{"formula": "rhombohedral ScAuSe2", "sg": "No. 160", "xc": "optB88-vdW", "mean atomic volume [Å³/atom]": 24.0}
{"formula": "orthorhombic ordered InAs0.4Sb0.6", "sg": "No. 44", "xc": "GGA-PBEsol", "mean atomic volume [Å³/atom]": 31.9}
{"formula": "hexagonal Ca3SeC3", "sg": "No. 187", "case": "ε_[0001] = -0.75%, uniaxial", "xc": "B3LYP", "mean atomic volume [Å³/atom]": 19.4}
{"formula": "cubic NbFeAs", "sg": "No. 216", "xc": "r²SCAN", "mean atomic volume [Å³/atom]": 15.1}
{"formula": "delta-tungsten mononitride", "sg": "No. 187", "xc": "r²SCAN", "mean atomic volume [Å³/atom]": 10.2, "measured": "volume = 10.23 Å³/atom (diffraction)"}
{"formula": "cubic Ba2ZrNbO6", "sg": "No. 225", "case": "pressure: 4 GPa", "xc": "r2SCAN+SOC", "mean atomic volume [Å³/atom]": 14.0}
{"formula": "Pt2AgB", "sg": "P-3m1", "xc": "HSE", "mean atomic volume [Å³/atom]": 14.4}
{"formula": "TaMoVCrC2", "sg": "P4mm", "case": "-1% uniaxial strain along [110]", "xc": "MS-PBEl", "mean atomic volume [Å³/atom]": 11.4}
{"formula": "monoclinic Na2Al2SSe3", "sg": "No. 5", "xc": "PET-OMAD-S (machine-learned potential)", "mean atomic volume [Å³/atom]": 24.9}
{"formula": "orthorhombic Ba6PtAg", "sg": "No. 38", "xc": "DFT-LDA", "remark": "doubtful: it relaxed to a cell whose proportions differ from the given one's by over 8%", "mean atomic volume [Å³/atom]": 39.1}
{"formula": "Rb2AgRhF6", "sg": "Fm-3m", "xc": "r²SCAN", "mean atomic volume [Å³/atom]": 16.3}
{"formula": "tetragonal Mo2AlRh", "sg": "No. 139", "xc": "DFT-LDA", "mean atomic volume [Å³/atom]": 14.2}
{"formula": "monoclinic Ba2CaTaSe6", "sg": "No. 12", "xc": "MACE-MPA-0 (machine-learned potential)", "remark": "doubtful: it relaxed to a cell whose proportions differ from the given one's by over 8%", "mean atomic volume [Å³/atom]": 30.5}
{"formula": "tetragonal PbCdSn2Sb4", "sg": "No. 82", "case": "under biaxial strain of -0.8% in the (001) plane", "xc": "PET-OMat-S (machine-learned potential)", "mean atomic volume [Å³/atom]": 39.0}
{"formula": "tetragonal MgRh2AgB", "sg": "No. 123", "xc": "AM05", "mean atomic volume [Å³/atom]": 14.0}
{"formula": "hexagonal PtAu3", "sg": "No. 187", "xc": "EAM (force field)", "mean atomic volume [Å³/atom]": 16.6}
{"formula": "Cd2Sn2As2BiSb", "sg": "C2", "case": "+1.2% uniaxial strain along [100]", "xc": "SevenNet-l3i5+D3(BJ) (machine-learned potential)", "mean atomic volume [Å³/atom]": 31.6}
{"formula": "tetragonal Mg3AgCu2", "sg": "No. 123", "xc": "r²SCAN", "mean atomic volume [Å³/atom]": 16.1}
{"formula": "rhombohedral CsLaS2", "sg": "No. 166", "xc": "GGA-PBEsol", "mean atomic volume [Å³/atom]": 31.5}
{"formula": "tetragonal Ru3PtGeSi3", "sg": "No. 99", "xc": "HSE", "mean atomic volume [Å³/atom]": 13.0}
{"formula": "TaW3Mo4", "sg": "Pmmm", "xc": "GGA-PBEsol", "mean atomic volume [Å³/atom]": 15.7}
{"formula": "triclinic Ti4AlSb", "sg": "No. 2", "xc": "HISS", "mean atomic volume [Å³/atom]": 17.0}
{"formula": "MgInIBrCl", "sg": "Pmmm", "xc": "MACE-MPA-0 (machine-learned potential)", "mean atomic volume [Å³/atom]": 31.1}
{"formula": "NiAs-type IrSb", "xc": "MS1", "mean atomic volume [Å³/atom]": 19.2}
{"formula": "cubic LuAg2In", "sg": "No. 225", "xc": "r2SCAN-L", "mean atomic volume [Å³/atom]": 20.5}
{"formula": "CaYB4", "sg": "P6/mmm", "xc": "rev-vdW-DF2", "mean atomic volume [Å³/atom]": 12.1}
{"formula": "NaScO2", "sg": "I-42d", "xc": "GGA-PBEsol", "mean atomic volume [Å³/atom]": 15.1, "measured": "NaScO2 (R-3m): volume = 11.77 Å³/atom (diffraction)"}
{"formula": "rhombohedral Pb4ZnSe2Te3", "sg": "No. 160", "xc": "HSE", "mean atomic volume [Å³/atom]": 31.2}
{"formula": "rhombohedral NaLaTe2", "sg": "No. 166", "xc": "r²SCAN", "mean atomic volume [Å³/atom]": 34.8}
{"formula": "monoclinic Ga3BNSb3", "sg": "No. 8", "xc": "GGA-PBEsol", "mean atomic volume [Å³/atom]": 21.5}
{"formula": "tetragonal TiTaGe", "sg": "No. 129", "xc": "HISS", "mean atomic volume [Å³/atom]": 16.8}
{"formula": "cubic HfNi2Ga", "sg": "No. 225", "xc": "MS-B86bl", "mean atomic volume [Å³/atom]": 13.6, "measured": "volume = 13.81 Å³/atom (diffraction)"}